Simulation summary

## ThCr2Si2-type SrCo$_{2}$P$_{2}$
DFT-LDA results
net moment: 0.11 μB per atom

## rhombohedral magnesium ruthenium oxide MgRuO$_{3}$ [R3c, No. 161]
r2SCAN meta-GGA results
net moment: 0.40 μB per atom

## monoclinic manganese aluminum arsenide Mn$_{2}$AlAs [P2$_{1}$, No. 4]
r2SCAN meta-GGA results
net moment: 1.19 μB per atom

## (001)-oriented beta-FeB surface [Pnma, No. 62], 8.0 Å film
DFT-LDA results
net moment: 0.94 μB per atom

## Fe3Pt3Sb2As [P-6]
DFT (PBEsol) results
net moment: 0.91 μB per atom

## Heusler Co$_{2}$MnGa
DFT (PBEsol) results
net moment: 1.02 μB per atom
lab value: saturation moment per atom = 1.012 μB (L21 full Heusler (Cu2MnAl type), magnetometry)

## bcc Fe [Im-3m], (111) surface, 8.9 Å film
DFT (PBE) results
net moment: 2.45 μB per atom

## FeMnSSe [R3m], (11-20) surface, 3.5 Å film
HSE06 hybrid DFT results
net moment: 1.25 μB per atom

## orthorhombic CoFe intermetallic [Imma, No. 74], (001) slab, 4.0 Å film
DFT (PBE) results
net moment: 2.26 μB per atom

## TaTiO4 [Cmmm], (010) surface, 3.4 Å film
DFT-LDA results
net moment: 0.17 μB per atom

## (110)-oriented CsCl-type FeAl surface, 6.1 Å film
r2SCAN meta-GGA results
net moment: 1.22 μB per atom

## rhombohedral manganese nickel sulfide MnNiS$_{2}$ [R$\bar{3}$m, No. 166]
DFT-LDA results
net moment: 0.75 μB per atom

## RuCoGeSi [P21], (100) surface, 4.6 Å film
DFT (PBEsol) results
net moment: 0.11 μB per atom

## monoclinic PdCo$_{3}$Ni$_{3}$AgIn$_{4}$ [Pm, No. 6]
DFT-LDA results
net moment: 0.31 μB per atom

## (100)-oriented orthorhombic iron cobalt boride FeCoB$_{2}$ surface [Pmn2$_{1}$, No. 31], 9.0 Å film
DFT (PBE) results
net moment: 0.29 μB per atom

## tungsten nitride WN, film with its surfaces parallel to the (11$\bar{2}$0) planes, about 7 Å thick, with Cr for the outermost W
vdW-DF-cx results
net moment: 0.49 μB per atom